Calculated properties

DFT (PBE) predicts that ordered In0.25Ga0.25Al0.5P (space group P-4m2) has a volume per atom of 22 Å³ per atom. DFT (PBE) predicts that B2 CoFe (at 7.5 gigapascals) has a near-Fermi-level density of states (DOS, window half-width ≈ 0.2 eV) of 0.736 states/eV per atom, a spin polarization P close to the Fermi level of -64.18 % and a largest on-site spin moment of 2.715 μ_B. In the lab, CoFe (Pm-3m) at ambient pressure shows an ordered moment of 2.8 μB (for Fe, ordered alloy, approximate, neutron diffraction and magnetization). hybrid DFT (HSE06) predicts that PbAs2O6 (space group P-31m) (at 7.5 gigapascals) has a calculated minimum direct energy gap of 4.068 eV. DFT (PBEsol) predicts that ordered MgS0.25Se0.25Te0.5 (space group P3m1) has a formation enthalpy of -1.0 eV atom⁻¹. DFT (PBEsol) gives AgSnAs (space group P42/mmc) (at the lattice parameters of AgPbAs) a mean NN distance of 2.623 Å and an average Sn-site bond length (4 nearest neighbors) of 2.986 Å. DFT (PBE) predicts that ordered Sn0.25Si0.75O2 (space group P3m1) has a conduction-band effective mass of 0.77 mₑ. DFT (PBEsol) gives zinc-blende HfC (space group F-43m) (-1.5% uniaxial strain along [001]) an energy relative to the unstrained structure of 0.091 meV/atom and a tension-positive uniaxial stress of -0.097 GPa. PET-OMat-S (machine-learned potential) predicts that ordered In0.25Al0.75P0.25Sb0.25As0.5 (space group Amm2) has a lowest ω_opt(Γ) (< 0 if imaginary) of 32.43 1/cm. DFT (PBE) gives Sr3HfRuO7 (space group I4mm) an a-axis lattice constant of 4.052 Å, a unit-cell edge length c of 20.80 Å, a crystallographic density Dx of 6.363 g/cm^3 and a mean NN distance of 2.160 Å. GFN1-xTB (tight binding) gives hexagonal BN (uniaxial strain ε = +0.8% along [11-20]) (remark: without LO-TO splitting) a highest optical phonon frequency at Γ of 1245 1/cm. As measured, unstrained BN (hexagonal, AA' stacking, P63/mmc) has a highest zone-centre phonon of 1366 cm⁻¹ (Raman spectroscopy). DFT (LDA) gives TiTa (space group P4/mmm) a near-Fermi-level density of states (DOS, window half-width ≈ 0.2 eV) of 1.605 states/eV per atom. PET-OMat-S (machine-learned potential) predicts that PdNi2 (space group P-3m1) has a volume per atom of 12 Å³ per atom. DFT (PBE) predicts that Pb2SSe (space group R-3m) (+4.5% shear strain between [1-100] and [0001]) has a lowest ω_opt(Γ) (< 0 if imaginary) of -31.35 1/cm. AM05 gives LaNi2P2 (space group I4/mmm) a near-Fermi-level density of states (DOS, window half-width ≈ 0.2 eV) of 0.381 states/eV per atom. DFT (LDA) gives ordered Ta0.5Nb0.5C (space group R-3m) (at 5 gigapascals) a volume per atom of 11 Å³ per atom. DFT (PBE) predicts that Na2NiSn3 (space group P63/mmc) has an a-axis lattice constant of 9.408 Å and a unit-cell edge length c of 7.698 Å. DFT (PBE) gives V2MnB2 (space group Pnnm) a net magnetization of 0.0 μ_B/atom. PBE+D3(BJ) gives Ga4TeSeS2 (space group P3m1) (-1% uniaxial strain along [1-100]) an a-axis lattice constant of 3.750 Å, a unit-cell edge length c of 15.77 Å, a crystallographic density Dx of 4.720 g/cm^3, a mean NN distance of 2.441 Å, a shortest bond length from Se to its first coordination sphere of 2.474 Å and a d_max from Se to its first coordination shell of 2.481 Å. DFT (PBEsol) gives ordered Ba0.5Sr0.5ZrO3 (space group Fm-3m) (remark: doubtful) a harmonic average of the effective mass of holes over crystal directions of 1.214 mₑ. DFT (PBEsol) predicts that Fe8PtNi3 (space group P-3m1) has an a-axis lattice constant of 2.544 Å, a unit-cell edge length c of 24.83 Å, a crystallographic density Dx of 9.757 g/cm^3 and a mean NN distance of 2.494 Å. PET-OMat-S (machine-learned potential) predicts that VW2N3 (space group R32) (+2.4% equibiaxial strain in (0001)) has a volume per atom of 10 Å³ per atom. DFT (PBEsol) gives ordered In0.5Ga0.5S (space group P-6m2) (at the lattice parameters of InGaSe2) a conduction-band effective mass of 0.15 mₑ. DFT (PBEsol) gives body-centered cubic Ru a volume per atom of 14 Å³ per atom. In the lab, Ru (P63/mmc) shows a volume of 13.57 Å³/atom (diffraction). DFT (PBEsol) predicts that AuIn2 (space group P-3m1) has a near-Fermi-level density of states (DOS, window half-width ≈ 0.2 eV) of 0.356 states/eV per atom and a ⟨vF⟩ of 11.22 10⁵ m/s. MACE-MPA-0 (machine-learned potential) gives Pt3Pd5Ge8 (space group Pm) a lowest ω_opt(Γ) (< 0 if imaginary) of 45.57 1/cm. DFT (PBE) predicts that Cs2RbCl3 (space group I4/mmm) has a static relative permittivity of 7. DFT (PBE) gives NaAu3Se2 (space group P-3m1) a lowest ω_opt(Γ) (< 0 if imaginary) of -38.69 1/cm. DFT (LDA) gives ordered TiS0.5Se1.5 (space group P3m1) a volume per atom of 19 Å³ per atom. PBE+D3(BJ) gives ReSeTe (space group P63mc) a near-Fermi-level density of states (DOS, window half-width ≈ 0.2 eV) of 0.815 states/eV per atom, a shear modulus (VRH average) of 30.93 GPa, an E_VRH of 75.81 GPa, an elastic constant C11 of 100.2 GPa, an elastic constant C12 of 10.88 GPa and an elastic constant C13 of 31.49 GPa. DFT (PBEsol) gives Cd4SnS6 (space group Cc) a formation enthalpy of -0.5 eV atom⁻¹. PBE+U gives Ba2Eu3Ge7 (space group P-62m) a largest on-site spin moment of 6.740 μ_B. PBE+D3(BJ) gives Sb2Te3 (space group Pnma) a harmonic average of the effective mass of holes over crystal directions of 1.321 mₑ. In the lab, Sb2Te3 (R-3m) shows a hole mass of 0.34 m_e (300 K).